With GGA-PBEsol, we obtain for Cd$_3$Hg$_2$Se$_2$Te$_3$ [Cm, #8] (remark: doubtful: it relaxed to a cell whose proportions differ from the given one's by over 8%) a heat of formation of -0.3 eV per atom.
With PET-OMat-S (machine-learned potential), we obtain for Au5Zn4Sn [P4/mmm] a heat of formation of -0.2 eV per atom.
Calculations on Co$_5$Ni [Cmmm, #65] with r2SCAN+rVV10 yield a heat of formation of 0.0 eV per atom.
With GGA-PBEsol, we obtain for Sn3Ge2Si [P3m1] a heat of formation of 0.1 eV per atom.
With SevenNet-l3i5 (machine-learned potential), we obtain for MgInSnSb [P4mm] a heat of formation of 0.0 eV per atom.
With optPBE-vdW, we obtain for Pt4In3Sn [I4/mmm] a heat of formation of -0.3 eV per atom.
With MACE-MPA-0 (machine-learned potential), we obtain for V2Mn3CoSi2 [R3m] a heat of formation of -0.5 eV per atom.
With PET-OMat-S (machine-learned potential), we obtain for Cu$_6$GeMg [Cmmm, #65] (Cmmm atomic arrangement) a heat of formation of 0.0 eV per atom.
Calculations on Hf$_2$Hg$_3$Rh [P4mm, #99] with optB86b-vdW yield a heat of formation of -0.2 eV per atom.
Calculations on Cd$_2$Ge$_2$STe$_3$ [P4/mmm, #123] with DFT-LDA (remark: doubtful: it includes the strain energy of another functional's geometry) yield a heat of formation of -0.2 eV per atom.
With r²SCAN, we obtain for BaFe4O7 [P63/m] (remark: not the ground state) a heat of formation of -1.8 eV per atom.
With DFT-LDA, we obtain for BiCsInLi [R3m, #160] a heat of formation of -0.4 eV per atom.
With HSE, we obtain for BMgN$_3$Sr$_2$ [P4/mmm, #123] (remark: doubtful: it includes the strain energy of another functional's geometry) a heat of formation of -0.8 eV per atom.
With rVV10, we obtain for Sn5SSe9 [P3m1] a heat of formation of -0.3 eV per atom.
With MS-B86bl, we obtain for Al$_2$Ga$_2$Se$_3$Te$_3$ [P2/m, #10] (remark: doubtful: it includes the strain energy of another functional's geometry) a heat of formation of -0.4 eV per atom.
With AM05, we obtain for Pt$_{10}$TiZr [C2/m, #12] (remark: doubtful: it includes the strain energy of another functional's geometry) a heat of formation of -0.6 eV per atom.
Calculations on Mg3Pt3Cu2 [Immm] with PET-OMat-S (machine-learned potential) yield a heat of formation of -0.6 eV per atom.
With PET-OMat-S (machine-learned potential), we obtain for ScC2 [C2/c] a heat of formation of -0.2 eV per atom.
Calculations on C$_{11}$H$_{24}$Cl$_6$Ga$_2$Te$_2$ [P-1, #2] with r2SCAN+rVV10 (remark: doubtful: it includes the strain energy of another functional's geometry) yield a heat of formation of -0.4 eV per atom.
Calculations on RbCuAg2Se2 [C2/m] with r²SCAN yield a heat of formation of -0.5 eV per atom.
Calculations on CaLa$_2$O$_6$Si [R-3, #148] with N12 yield a heat of formation of -3.2 eV per atom.
Calculations on Pt$_3$W [P4/mmm, #123] with BEEF-vdW yield a heat of formation of -0.2 eV per atom.
With r²SCAN, we obtain for Sr2Bi2O7 [Imma] a heat of formation of -1.9 eV per atom.
With SevenNet-l3i5 (machine-learned potential), we obtain for Cu$_6$LuO$_8$ [Fm-3m, #225] a heat of formation of -1.1 eV per atom.
With r²SCAN, we obtain for SnTe$_4$Y$_2$ [P-1, #2] (P-1 atomic arrangement) a heat of formation of -1.3 eV per atom.
With HSE, we obtain for Ir$_3$Ti$_5$ [Im-3m, #229] a heat of formation of -0.8 eV per atom.
Calculations on BrNa$_6$O$_5$P [F-43m, #216] with GGA-PBEsol yield a heat of formation of -1.9 eV per atom.
Calculations on HfO$_4$Sb [C2/m, #12] with r2SCAN+D3(BJ) yield a heat of formation of -2.3 eV per atom.
As measured, TiCo (Pm-3m) has a formation enthalpy of -82.6 kJ/mol (298 K, direct synthesis calorimetry). With RPA@r2SCAN, we obtain for TiCo [Pnma] (remark: doubtful: it includes the strain energy of another functional's geometry) a heat of formation of -0.2 eV per atom.
Calculations on FeAu8 [I4/mmm] with MACE-MPA-0 (machine-learned potential) yield a heat of formation of 0.1 eV per atom.
With PET-OMAD-S (machine-learned potential), we obtain for CHf$_6$ [P-31m, #162] a heat of formation of -0.3 eV per atom.
Calculations on Z-phase CrNTa [P4/nmm, #129] with LAK yield a heat of formation of -0.7 eV per atom.